First-principles data

Q: What does AM05 give for dimagnesium silicide (Fm-3m)?
A: The V/N is 21 A^3/atom.
Experimentally, it has a volume of 21.34 Å³/atom (diffraction).

Q: What does SCAN give for WCrN2 (P3m1)?
A: The magnetic moment is 0.5 μB/atom.

Task: estimate the PBE result for Sc2Ru3Cu3C2 (P-4m2).
Answer: lattice parameter along the a axis 4.047 Å, c 8.037 Å, mass per unit volume 7.668 g cm⁻³ and average distance from each atom to its closest neighbor 2.161 Å

Task: estimate the GLLB-SC result for Hf5SiN8 (R-3m) (at 10 GPa).
Answer: calculated minimum vertical band gap 2.732 eV

Task: estimate the RPBE result for HgMgSe2 (P3m1) (P3m1 order with 12% unlike pairs) (remark: doubtful: it includes the strain energy of another functional's geometry).
Answer: total energy with respect to the P63mc-ordered phase -7.336 meV/atom

Task: estimate the r²SCAN result for LuZrNO2 (Pmma).
Answer: formation enthalpy -2.6 eV atom⁻¹

Q: What does r²SCAN give for GeSiC (P3m1)?
A: The lattice parameter along the a axis is 3.611 Å, the c is 8.568 Å, the mass per unit volume is 3.868 g cm⁻³ and the average distance from each atom to its closest neighbor is 2.036 Å.

Task: estimate the rVV10 result for PbZnSe2 (P-6m2) (remark: doubtful: the gap is so narrow that the bands may be crossed or inverted).
Answer: calculated bandgap energy 0.0 eV

Task: estimate the PBEsol result for sodium sulfhydrate (P2_1/m).
Answer: V/N 16 A^3/atom

Task: estimate the PBE result for Sr2ZrTiO6 (P4/mmm).
Answer: lattice parameter along the a axis 5.725 Å, c 4.085 Å, mass per unit volume 5.089 g cm⁻³, average distance from each atom to its closest neighbor 2.166 Å, shortest bond length from Zr to its first coordination sphere 2.042 Å and first-shell Zr bond distance (max.) 2.087 Å

Task: estimate the PBEsol result for SnSiO4 (Pmn2_1) (-0.75% isotropic strain within the (100) plane).
Answer: static dielectric constant 13

Task: estimate the PBE result for InGaAl2N4 (P-42m) ([110]–[001] shear strain: +6.75%).
Answer: me* 0.19 mₑ

Q: What does PBE give for GaAlN2 (P3m1) (+1% isotropic strain within the (0001) plane) (remark: doubtful: it includes the strain energy of another functional's geometry)?
A: The strain energy per atom is -2.572 meV/atom.

Q: What does RPBE give for lanthanum manganese oxide (R-3c)?
A: The magnetic moment is 0.8 μB/atom.

Task: estimate the r2SCAN+rVV10 result for tetragonal diruthenium trisilicide.
Answer: calculated bandgap energy 0.5 eV
In the lab, it shows a band gap of 0.44 eV (high-temperature, thermal gap).

Task: estimate the LDA result for TiTaW2Mo4 (P4/mmm) (+0.75% biaxial strain in the (001) plane).
Answer: V/N 15 A^3/atom